Hg2SSe (R3m), on the lattice of Cd2SSe | DFT (PBEsol) | bulk modulus B_0 63 GPa
Ca2ScSbO6 (I4/m, #87), cell parameters taken from Ca2ScVO6 | DFT (PBE) | theoretical E_g (direct) 4.306 eV
Hf2ZrS2Se4 (Cm, #8), at a pressure of 2 GPa | r2SCAN+D3(BJ) | unit-cell parameter a 13.39 Å | lattice constant b 3.685 Å | cell parameter along the c axis 8.672 Å | theoretical density 6.629 g/cc | nearest-neighbor distance averaged over all atoms 2.581 Å | minimum distance from Zr to its nearest neighbors 2.543 Å
GeBi4Te7 (P-3m1) | HSE06@PBE | theoretical band gap E_g 0.68 eV; vs experiment: band gap = 0.21 eV (electrical resistivity)
TiCo2Al3 (P-3m1, #164) | DFT (PBE) | average DOS within approximately ±0.2 eV of the Fermi level 0.866 states/eV per atom | electron spin polarization in an energy window around E_F -13.90 % | largest local spin magnetic moment μ_spin 0.612 Bohr magnetons
Sn2Ge5Si (P3m1, #156), ε_biax = -1.6% in the (0001) plane | DFT (PBEsol) | cell volume per atom 24.7 Å^3/atom
BiFeO3 (R3c, #161) | DFT (PBEsol) (remark: not the ground state) | average DOS within approximately ±0.2 eV of the Fermi level 0.646 states/eV per atom | electron spin polarization in an energy window around E_F -59.62 % | largest local spin magnetic moment μ_spin 2.619 Bohr magnetons; vs experiment: ordered moment = 3.75 μB (R3c, for Fe)
BSb, sheet, +1% biaxial strain in its plane | SevenNet-0 (machine-learned potential) (remark: without LO-TO splitting) | highest Γ-point phonon frequency 448 cm^-1
YAlN2 (P-6m2, #187) | DFT (LDA) | elastic stiffness coefficient c33 319.6 GPa | elastic stiffness coefficient c44 121.7 GPa
Ga2AlN3 (Cm, #8) | HSE06@PBE | theoretical band gap E_g 3.66 eV; vs experiment: Ga2AlN3 (alloy, P63mc): band gap = 4.09 eV (film, photoluminescence peak)
BiNbSe4 (P2/m, #10) | PBE+D3(BJ) | unit-cell parameter a 5.759 Å | lattice constant b 3.722 Å | cell parameter along the c axis 6.952 Å | theoretical density 6.889 g/cc | nearest-neighbor distance averaged over all atoms 2.643 Å | β (conventional cell) 92.38 °
SiGe (Pmm2, #25), ε_biax = +1.5% in the (001) plane | GFN1-xTB (tight binding) | lowest zone-center optical phonon frequency (negative if imaginary) 63.24 cm^-1